DFT results

CoPtPd₅ [R3m, no. 160] by MACE-MPA-0 (machine-learned potential) => bulk modulus 172 GPa
gupeiite (triiron silicide), uniaxially strained by +1.2% along [001] by LDA (VWN) => density of states within about 0.2 eV of the Fermi level 1.075 states/eV per atom, mean Fermi velocity 1.732 10⁵ m/s, spin polarisation near the Fermi level 29.11 %, largest spin moment on one atom 2.407 μB; vs experimental value: unstrained Fe3Si (DO3 ordered, Fm-3m): ordered moment 1.35 μB (for Fe, polarized neutron diffraction)